First-principles data

- Mn6AuAlC2 (P4/mmm): MACE-MPA-0 (machine-learned potential) G_VRH 86.31 GPa, Hill-averaged Young's modulus 217.6 GPa, C11 274.1 GPa, C12 93.14 GPa, C13 91.57 GPa, C33 262.9 GPa
- B7N4P3 (R3m), -1.5% equibiaxial strain in (0001): GFN1-xTB (tight binding) strain energy 6.691 meV/atom, average in-plane normal stress (+ tensile, − compressive) -8.718 GPa
- CuZnS2 (P-4m2): r2SCAN electronic DOS in a window of about ±0.2 eV centered on the Fermi energy 0.666 states/eV per atom, ⟨v_F⟩ 3.288 10⁵ m/s
- 4H-zinc(II) sulfide, P63mc starting geometry (form 2): PBEsol E_f -0.81 eV per atom [experiment: ZnS (sphalerite, F-43m): formation enthalpy -202.9 kJ/mol, or -1.051 eV/atom (298 K)]
- MoNbS4 (P-6m2): r2SCAN+D3(BJ) C33 57.99 GPa, C44 11.66 GPa, Voigt-Reuss-Hill Poisson ratio ν_VRH 0.258
- In3Al2BN6 (P31m), uniaxial strain ∥ [0001]: -0.5%: PBE cell parameter a 5.632 Å, lattice parameter c 5.362 Å, mass density 5.561 g/cm³, avg. NN distance r_NN 1.828 Å, minimum distance from Al to its nearest neighbors 1.846 Å, longest Al bond length in the first coordination shell 2.057 Å
- Co3Sn2S2 (R-3m), no spin: LDA+U mean atomic volume 14.3 Å³ per atom [experiment: Co3Sn2S2 (R-3m): volume 15.54 Å³/atom (diffraction)]
- KMgSb (P4/nmm), -1.5% equibiaxial strain in (110): r2SCAN+D4 strain energy 2.695 meV/atom, average in-plane normal stress (+ tensile, − compressive) -0.966 GPa
- AgCu2Au (P3m1), +2.4% equibiaxial strain in (10-10): r2SCAN electronic DOS in a window of about ±0.2 eV centered on the Fermi energy 0.281 states/eV per atom, ⟨v_F⟩ 11.76 10⁵ m/s
- antiperovskite Sc3InN (Pm-3m): PBE cell parameter a 4.474 Å, mass density 4.890 g/cm³, avg. NN distance r_NN 2.422 Å [experiment: a = 4.45 Å (powder)]
- WSe3 (P6/mmm): rev-vdW-DF2 electronic DOS in a window of about ±0.4 eV centered on the Fermi energy 0.777 states/eV per atom
- Ta3Al3C5 (P6_3/mmc): PET-OMat-S (machine-learned potential) G_VRH 127.6 GPa, Hill-averaged Young's modulus 318.0 GPa, C11 373.1 GPa, C12 133.0 GPa, C13 135.9 GPa, C33 327.3 GPa